Computed values

r2SCAN0 gives crednerite CuMnO2 (at the r2SCAN+U geometry) a calculated Eg^dir of 3.16 eV.
PBE0 gives BaGa2Si2O8 [C2/c, No. 15] a calculated Eg^dir of 6.75 eV.
HLE17 gives 2H-ZnS (single point on the r2SCAN geometry) a calculated Eg^dir of 3.30 eV. In the lab, it shows a band gap of 3.91 eV (2H, 2 K, gap at Gamma).
r2SCAN0 gives spodumene (LiAlSi2O6) a calculated Eg^dir of 9.06 eV.
GGA-PBE predicts that Cs2AgF4 [Cmce, No. 64] has a calculated Eg^dir of 1.15 eV.
CAM-B3LYP predicts that diamond-cubic Ge (single point on the r2SCAN geometry) has a calculated Eg^dir of 2.73 eV.
G0W0@PBE predicts that tetragonal BiOBr [P4/nmm, No. 129] (geometry from r2SCAN plus rVV10 nonlocal correlation) has a calculated Eg^dir of 3.73 eV. When BiOBr (P4/nmm) is measured, the smallest direct gap is 3.0 eV (293 K, optical absorption).
HISS gives TlTaS3 [Pnma] (on the r2SCAN structure) a calculated Eg^dir of 1.34 eV. Experiment gives it an optical gap of 0.78 eV (at an unstated temperature).
r2SCANh gives natrotantite (Na2Ta4O11) (single point on the r2SCAN geometry) a calculated Eg^dir of 4.96 eV. Experiment gives Na2Ta4O11 (R-3c) a smallest direct gap of 4.5 eV (powder, UV-vis diffuse reflectance).
PBE0 predicts that B1 BaS has a calculated Eg^dir of 3.96 eV. In the lab, it shows a smallest direct gap of 3.94 eV (NaCl type, single crystal, 2 K, direct gap at X point).
PBE0 gives spinel HgIn2S4 a calculated Eg^dir of 2.37 eV. Experiment gives HgIn2S4 (Fd-3m) a smallest direct gap of 1.75 eV (optical reflection).
r2SCAN0 predicts that Cs2AgVS4 [Fddd] (on the r2SCAN+rVV10 structure) has a calculated Eg^dir of 3.49 eV.
CAM-B3LYP predicts that Ba2YGaTe5 [Cmc21, No. 36] (geometry from r2SCAN plus rVV10 nonlocal correlation) has a calculated Eg^dir of 3.42 eV. In experiments on it, the band gap is 1.08 eV (powder, diffuse reflectance).
r2SCANh predicts that ScSI [Pmmn, No. 59] (geometry from r2SCAN plus rVV10 nonlocal correlation) has a calculated Eg^dir of 2.70 eV.
r2SCAN0 gives LaSbS2Br2 [P21/c, No. 14] (geometry from r2SCAN plus rVV10 nonlocal correlation) a calculated Eg^dir of 3.93 eV.
GGA-PBE gives CsSbS2 [P21/c] a calculated Eg^dir of 1.87 eV.
G0W0@r2SCAN, plus r2SCAN's shift by spin-orbit coupling predicts that Y2Mo4O15 [P21/c, No. 14] (single point on the r2SCAN geometry) has a calculated Eg^dir of 5.80 eV.
revPBE+D3 gives NiO [Fm-3m] (remark: D3 may have made this false) a calculated Eg^dir of 1.19 eV. As measured, NiO (R-3m) has a band gap of 4.0 eV (powder, O K-edge x-ray emission and absorption).
HSE predicts that calcite-type GaBO3 has a calculated Eg^dir of 6.24 eV.
r2SCAN0 predicts that chalcopyrite LiGaTe2 (geometry from r2SCAN plus rVV10 nonlocal correlation) has a calculated Eg^dir of 3.54 eV. In the lab, LiGaTe2 (I-42d) shows a band gap of 2.41 eV (chalcopyrite, single crystal, 298 K).
HSE06+D3 predicts that InPS4 [I-4, No. 82] has a calculated Eg^dir of 3.69 eV. In experiments on it, the band gap is 3.44 eV.
HSE06+D3 gives tetragonal Na3SbS4 a calculated Eg^dir of 3.15 eV.
G0W0@r2SCAN predicts that sphalerite ZnTe (geometry from r2SCAN plus rVV10 nonlocal correlation) has a calculated Eg^dir of 2.64 eV. As measured, ZnTe (F-43m) has a band gap of 2.26 eV (cubic, 300 K).
B3LYP predicts that CaMgSi [Pnma, No. 62] has a calculated Eg^dir of 0.92 eV. When it is measured, the band gap is 0.26 eV (photoemission).